[r²SCAN+rVV10] HgB2O3F (space group R-3): bulk modulus B = 56 GPa
[DFT (r2SCAN)] CsRhBr3 (space group Pm-3m), no spin: bulk modulus B = 43 GPa
[DFT (r2SCAN)] Na₃Pt₄Ge₄ (space group I-43m): bulk modulus B = 97 GPa
[r²SCAN+rVV10] B2O3 (space group Cmcm): bulk modulus B = 60 GPa [experiment: B2O3 (Cmc21): bulk modulus 169.9 GPa (XRD equation of state)]